crystal  symmetry  functional  cell volume per atom [Å³/atom]  experiment
tetragonal AgAuLiO4P  I-4  GGA-PBEsol  12  -
rhombohedral copper chromium disulfide  R3m  GGA-PBEsol  16  volume 16.35 Å³/atom (300 K, diffraction)
tetragonal intermetallic Ti4AgZn  P4/mmm  SevenNet-l3i5 (machine-learned potential)  17  -
cubic silver niobate  -  r2SCAN+rVV10  12  AgNbO3 (Pbcm): volume 12.15 Å³/atom (292 K, diffraction)
hexagonal iron aluminum germanide Fe3Al2Ge  P63/mmc  SevenNet-0 (machine-learned potential)  13  -
monoclinic Cu2GeO3  Cc  r2SCAN meta-GGA  12  -
monoclinic BrI2Pt  C2/c  PET-OMat-S+D3(BJ) (machine-learned potential)  31  -
orthorhombic intermetallic TaPt2Pd  Pmmn  PET-OMAD-S (machine-learned potential)  15  -
tetragonal Al4GeSnTe2  I-4  r2SCAN meta-GGA  28  -
tetragonal lead tin selenide Pb3SnSe4  P4/mmm  r2SCAN meta-GGA  29  -
CsMgZn3P3  Pmm2  GGA-PBEsol  22  -
trigonal intermetallic LaScCu2Ni2  P-3m1  BEEF-vdW  18  -
trigonal AgLiMn2Se6Ti  P312  GGA-PBEsol  19  -
tetragonal ordered KI0.5Cl0.5  P4/mmm  LAK  38  -
Pb7S2Se2Te3  P-1  r2SCAN+rVV10  30  -
ScGa2CrO6  R3  HSE06 hybrid DFT  10  -
tetragonal intermetallic GdZnSn2  P4/nmm  GGA-PBEsol  23  -
CaPd2Au4  I4/mmm  r2SCAN meta-GGA  19  -
rhombohedral intermetallic Ta2NbAg6  R-3m  PET-OMat-S (machine-learned potential)  17  -
Sn2CdS3  I4/mmm  HISS  24  -
tetragonal intermetallic Ti3Pd4  I4/mmm  GGA-PBEsol  15  -
tetragonal CoFeLa2N2Sn2  P-4m2  MACE-MPA-0 (machine-learned potential)  18  -
orthorhombic Cl4H2LiRb  I222  r2SCAN meta-GGA  23  -
CeNi2Si2  I4/mmm  PET-OMat-S (machine-learned potential)  15  volume 15.49 Å³/atom (diffraction)
orthorhombic intermetallic HfTaCr  Imma  r2SCAN meta-GGA  17  -
rhombohedral intermetallic TiAu3Zn3  R-3  MACE-MPA-0 (machine-learned potential)  17  -
rhombohedral actinium copper fluoride AcCuF6  R-3m  HSE06 hybrid DFT  13  -
GaAl2PAs2  Immm  GGA-PBEsol  18  -
tetragonal AuCuO4Rb10Te2  I4/mmm  r2SCAN meta-GGA  33  -
tetragonal intermetallic Pt4Ni  I4/m  SevenNet-l3i5 (machine-learned potential)  15  -
orthorhombic ordered InP0.2As0.8  Imm2  r2SCAN meta-GGA  28  -
monoclinic AgGaMg2S3Se  Cm  SevenNet-l3i5 (machine-learned potential)  23  -